First-principles data

Calculations on the Mo (001) surface (9.4 Å film) with PBEsol yield a WF of 3.98 eV. Experimentally, the (001) surface of Mo (Im-3m) has a work function of 4.53 eV (bcc, single crystal, (001) face).
Calculations on an ultrathin sheet of hexagonal InTe (P6_3/mmc) (3 layers) with HSE06 yield an ionization potential (IP) of 5.21 eV.
With r2SCAN, we obtain for the monoclinic MgGeO3 (001) surface (C2/m) (11.9 Å film) (remark: doubtful: it includes the strain energy of another functional's geometry) a surface energy per unit area of 1.07 J m-2.
Calculations on substitutional Ta on the Lu site in fluorite-type LuH2 (1 in 8) with PBEsol yield a substitution energy E_sub of 1.83 eV.
Calculations on monoclinic Sc3Al2GaN6 (C2/m) with MACE-MPA-0 (machine-learned potential) yield a formation energy per atom of -1.26 eV/atom.
Calculations on a neutral Zr vacancy (site 5 of 6) in HfZr6C2N5 (P1) (28-atom cell, from the pure elements) with PET-OMat-S (machine-learned potential) yield a defect formation energy of 4.25 eV.
With LDA, we obtain for substitutional Zn on the In site in InAs (1 in 16) (remark: doubtful: it includes the strain energy of another functional's geometry) a substitution energy E_sub of 0.45 eV.
With PBE, we obtain for a neutral In vacancy in rhombohedral ordered In0.5Ga1.5O3 (R3) (40-atom cell, from the pure elements) a defect formation energy of 7.69 eV.
Calculations on the hexagonal ordered Si0.5Sn0.5 (0001) surface (P-6m2) (20.9 Å film, hydrogen-capped) with PBEsol yield a theoretical direct band gap of 0.168 eV.
Calculations on orthorhombic Ag2CuSn (Pmn2_1) with PBEsol yield a unit-cell edge length a of 4.623 Å, a length of lattice vector b of 4.986 Å, a lattice constant c of 5.823 Å, a ρ of 9.849 g cm⁻³, an average nearest-neighbor distance of 2.808 Å and a shortest interatomic distance of 2.797 Å.
With r2SCAN, we obtain for the orthorhombic Nb2W3 (010) surface (Fmmm) (9.1 Å film) a WF of 4.66 eV.
With r2SCAN, we obtain for rhombohedral ZnCdTi3O8 (R3m) a theoretical band gap Eg of 2.44 eV.
With PBE, we obtain for an ultrathin sheet of orthorhombic WSSe (Imm2) (1 layer) a theoretical direct band gap of 1.700 eV. In the lab, WSSe (alloy, P63/mmc) shows an optical gap of 1.77 eV (1 layer, micro-photoluminescence peak).
With PBE+D3(BJ), we obtain for cubic Cs4SnPb3Cl12 (Im-3m) a directionally averaged hole effective mass (harmonic mean) of 0.157 m_e.
With r2SCAN, we obtain for the rhombohedral Al2CS (11-20) surface (R3m) (5.2 Å film) an electron affinity (EA) of 4.14 eV.
Calculations on neutral Cu on the Se site in chalcopyrite CuGaSe2 (32-atom cell, from the pure elements) with PBE yield a defect formation energy of 2.79 eV.
With WC, we obtain for the (110) surface of Ti (Fm-3m) (5.7 Å film) a surface energy per unit area of 2.25 J m-2. When Ti (phase not stated) is measured, the mean surface energy is 1.69 J/m² (at the melting point).
Calculations on a neutral Si vacancy (site 3 of 3) in monoclinic ordered Ge1.5Si1.5N4 (Pm) (28-atom cell, from the pure elements) with PBE (remark: doubtful: it includes the strain energy of another functional's geometry) yield a defect formation energy of 10.67 eV.
With PBE, we obtain for neutral As on the Ga site (site 2 of 5) in triclinic Ga5AlAs6 (P1) (24-atom cell, from the pure elements) (remark: doubtful: it includes the strain energy of another functional's geometry) a defect formation energy of 1.99 eV.
With LAK, we obtain for a neutral Nb vacancy in rhombohedral ZrNbC2 (R-3m) (28-atom cell, from the pure elements) (remark: doubtful: it includes the strain energy of another functional's geometry) a defect formation energy of 6.43 eV.
With r2SCAN, we obtain for tetragonal Na2BrF (P4/mmm) an average volume per atom of 20.5 Å³ per atom.
Calculations on HfZrN2 (Pmmn) with PBEsol yield an average volume per atom of 11.6 Å³ per atom.
With r2SCAN, we obtain for C substituting for N (site 1 of 2) in Sc2InN3 (Immm) (1 in 15) a unit-cell edge length a of 3.242 Å, a length of lattice vector b of 4.587 Å, a lattice constant c of 9.604 Å, an average of the 6 shortest interatomic distances from the doping site of 2.286 Å and a per-atom volume change ΔV/V0 of 0.830 %.
With PBEsol, we obtain for the (010) surface of MgCd2HgSe4 (Cm) (8.6 Å film) an average nearest-neighbor distance of 2.569 Å, a z_max − z_min of the slab's atomic positions of 6.966 Å and a shortest interatomic distance of 2.522 Å.
With PBE, we obtain for substitutional Al on the Si site (5-fold site) in orthorhombic SrHg2Si2 (Imm2) (under -1.2% of biaxial strain in the (001) plane (on the ordered crystal's own axes), 12.5% Al) a N(E) within ~0.4 eV of EF of 0.314 states/eV per atom.
With PBE+D3(BJ), we obtain for zinc-blende AlP (F-43m) a formation energy per atom of -0.59 eV/atom. When it is measured, the formation enthalpy is -166.5 kJ/mol (single crystal, 298 K).
Calculations on neutral S on the Sn site in a sheet of SnS2 (36-atom cell) with HSE06 yield an ionization potential (IP) of 7.09 eV.
With LDA, we obtain for NbWHf2O8 (Pm) an average volume per atom of 11.7 Å³ per atom.
Calculations on neutral interstitial Cl in tetragonal Y2PCl3 (P4/mmm) (24-atom cell, from the pure elements) with r2SCAN yield a defect formation energy of -0.15 eV.
Calculations on a neutral Sb vacancy (site 3 of 3) in monoclinic InSb3Te6 (Cm) (30-atom cell) with PBE+D3(BJ) (remark: doubtful) yield a N(E) within ~0.4 eV of EF of 0.438 states/eV per atom.
With PBEsol, we obtain for orthorhombic H3AlS3 (P2_12_12_1) a theoretical largest spacing between adjacent energy levels near the Fermi level of 2.703 eV and a theoretical electronic gap between occupied and empty levels of 2.703 eV.
Calculations on the (110) surface of L10 NiFe (P4/mmm) (8.9 Å film) with EAM (force field) yield a surface energy per unit area of 1.90 J m-2.